DFT results

Formula, Symmetry, System, Method, V/N [Å³/atom], measured
Ruddlesden–Popper Cs3Cd2Cl7, -, -, r2SCAN meta-GGA, 31.8, -
MgSnN2, P3m1, -, rMS-RPBEl, 14.5, -
hexagonal ScSi2, "P6/mmm, no. 191", -, DFT (PBEsol), 16.4, volume = 14.97 Å³/atom (diffraction)
tetragonal MgHgSi2As4, "I-4, no. 82", -, HSE06 hybrid DFT, 23.7, -
orthorhombic Y2RhAgAl4, "Amm2, no. 38", -, DFT (PBEsol), 18.8, -
BeHg4Se5, I-4, -1% biaxial strain in the (001) plane, PET-OMAD-S (machine-learned potential), 25.6, -
In4TeSeS2, R3m, -, PET-MAD-S 1.6+D3(BJ) (machine-learned potential), 29.1, -
Rb2TaSBr5, I4mm, -, OFR2, 31.0, -
cubic Mg2Sr, "Fd-3m, no. 227", -, HSE06 hybrid DFT, 31.8, Mg2Sr (P63/mmc): volume = 31.40 Å³/atom (diffraction)
monoclinic Zr4CO3, "P2/m, no. 10", -, HSE06 hybrid DFT, 12.1, -
EuIn2O4I, P4/mmm, -, MACE-MPA-0 (machine-learned potential), 17.8, -
trigonal InGaSTe, "P-3m1, no. 164", -, PBEsol+D3, 26.6, -
tetragonal SrCu2In2, "I4/mmm, no. 139", -, HSEsol, 21.7, -
rhombohedral ZnTlAs3O6, "R3, no. 146", -, HSE06 hybrid DFT, 18.4, -
NaGeSb, P63mc, -, DFT-LDA, 26.5, -
monoclinic TaW2CN2, "Cm, no. 8", -, DFT-LDA, 10.1, -
tetragonal Cs2NiO2, "I4/mmm, no. 139", -, BEEF-vdW, 28.4, -
monoclinic Ca4Au2BiP, "P2/m, no. 10", -, HISS, 25.2, -
tetragonal BeCdO2, "I-42d, no. 122", external pressure of 1.5 GPa, DFT (PBEsol), 10.3, -
triclinic Na2AsPS4, "P1, no. 1", -1% [001] uniaxial strain, r2SCAN meta-GGA, 23.3, -
orthorhombic Sr2CdBi2, "Cmc21, no. 36", -, r2SCAN meta-GGA, 35.8, -
tetragonal RhZr2, "I4/mcm, no. 140", -, SevenNet-l3i5 (machine-learned potential), 20.3, -
monoclinic MgCdHg2S4, "Pm, no. 6", -, r2SCAN+D3(BJ)-ATM, 24.7, -
Rb2KTeH, P4/mmm, +2% uniaxial strain along [100], DFT (PBEsol), 33.0, -